We ran HSE06 hybrid DFT on Li4Al4Ti2Nb4WO25 (No. 1) and found that its calculated least direct gap is 2.76 eV.
We ran HSE06 hybrid DFT on ZnGeP2 (No. 33) and found that its volume is 20.1 Å³ per atom. In experiments on ZnGeP2 (I-42d), the volume is 20.05 Å³/atom (diffraction).